Calculated properties

According to GW (G0W0@r²SCAN), the (101) surface of alpha-cristobalite SiO2 in P41212 (4.1 Å film) (remark: doubtful) has a calculated band-gap energy of 10.04 eV. As measured, bulk SiO2 (phase not stated) has a band gap of 8.95 eV.
At the DFT-LDA level, the (11-20) BaMgAgGa surface in R3m (7.0 Å thick layer) shows a calculated band-gap energy of 0.00 eV.
At the DFT (PBEsol) level, the (110) VIrCuGa surface in F-43m (6.3 Å thick layer) shows a calculated band-gap energy of 0.00 eV.
At the HSE06 hybrid DFT level, the (10-11) Ni$_3$Sn$_2$ surface in R-3m (8.8 Å thick layer) shows a calculated band-gap energy of 0.00 eV.
According to HSE06 hybrid DFT, the (100) surface of InBi3Te4 in I4/mmm (6.4 Å film) has a calculated band-gap energy of 0.00 eV.
At the HSE06 hybrid DFT level, SrNiSi in P2$_1$3 shows a calculated band-gap energy of 0.00 eV.
At the LDA+SOC level, LaYPo$_2$ in P4/mmm shows a calculated band-gap energy of 0.00 eV.
At the HISS+SOC level, a (101) film of HfPt2 (about 13 Å thick ({301} on the underlying tetragonal axes), with Cu for the outermost Pt) shows a calculated band-gap energy of 0.00 eV.
At the rSCAN level, Ga$_2$BAs$_2$Sb in Imm2 shows a calculated band-gap energy of 0.91 eV.
According to HSE06 hybrid DFT, SmRuGe in P4/nmm has a calculated band-gap energy of 0.00 eV.
According to HSE12s+SOC, RbSbO$_2$ in C2/c has a calculated band-gap energy of 3.30 eV.
According to DFT (PBEsol), HgMg$_2$ZnTe$_4$ in Pmm2 has a calculated band-gap energy of 1.01 eV.
According to DFT-LDA, Ti$_8$C$_3$N$_2$ in C2/m has a calculated band-gap energy of 0.00 eV.
According to HISS, the (100) Zn$_2$SnSiAs$_4$ surface in I-42m (14.2 Å thick layer) has a calculated band-gap energy of 0.97 eV.
At the r²SCAN+D3(BJ) level, AgOF in C2/m shows a calculated band-gap energy of 0.00 eV.
According to r²SCAN+rVV10, Rh$_2$NiZn$_3$ in P-3m1 has a calculated band-gap energy of 0.00 eV.
At the HSE06 hybrid DFT level, the (11-20) LaAu$_4$AgGa$_2$ surface in R-3m (4.4 Å thick layer) shows a calculated band-gap energy of 0.00 eV.
According to HSE06 hybrid DFT, the (001) ScIrGa surface in Pnma (11.2 Å thick layer) has a calculated band-gap energy of 0.00 eV.
At the HISS level, the (110) La$_6$CN$_2$ surface in P-1 (9.3 Å thick layer) shows a calculated band-gap energy of 0.00 eV.
At the vdW-DF3-opt1 level, the (010) CaBiO$_2$Cl surface in P2$_1$/m (8.2 Å thick layer) shows a calculated band-gap energy of 3.23 eV.
At the HSE06 hybrid DFT level, a (110) film of W5As4 (about 14 Å thick) shows a calculated band-gap energy of 0.00 eV.
According to HSE06 hybrid DFT, a (100)-oriented film of Fe$_2$Co$_3$Ni$_2$ (thickness: approx. 8 Å, indexing: ordered cell) has a calculated band-gap energy of 0.00 eV.
According to HSE06 hybrid DFT, Zr$_2$TaRh in P4/mmm has a calculated band-gap energy of 0.00 eV.
At the HSE12 level, BaCaAsP in P3m1 shows a calculated band-gap energy of 0.99 eV.
According to DFT (PBEsol), the (10-10) surface of Ba2TiMnSe6 in P-3m1 (12.0 Å film) (remark: not the ground state) has a calculated band-gap energy of 0.00 eV.
At the HSEsol level, the (100) Pd$_3$Sn surface in I4/mmm (4.1 Å thick layer) shows a calculated band-gap energy of 0.00 eV.
According to HSE03, Ga$_2$Al$_3$N$_5$ in I4/mmm has a calculated band-gap energy of 3.22 eV. When Al0.6Ga0.4N (alloy, wurtzite, P63mc) is measured, the band gap is 4.72 eV (film, 295 K, optical transmission).
According to BEEF-vdW, MnPdNi$_3$ in C2 has a calculated band-gap energy of 0.00 eV.
At the r2SCAN meta-GGA level, the (110) Pt$_5$Ni$_4$ surface in I4/mmm (5.7 Å thick layer) shows a calculated band-gap energy of 0.00 eV.
According to HISS, the (100) FrRb$_4$H$_5$ surface in Immm (4.2 Å thick layer) has a calculated band-gap energy of 3.35 eV.
At the HSE06 hybrid DFT level, the (11-20) IrRhCoNi surface in R3m (3.9 Å thick layer) shows a calculated band-gap energy of 0.00 eV.
According to TM, the (10-10) Y$_3$Au$_2$Ag$_3$ surface in P-62m (6.4 Å thick layer) has a calculated band-gap energy of 0.00 eV.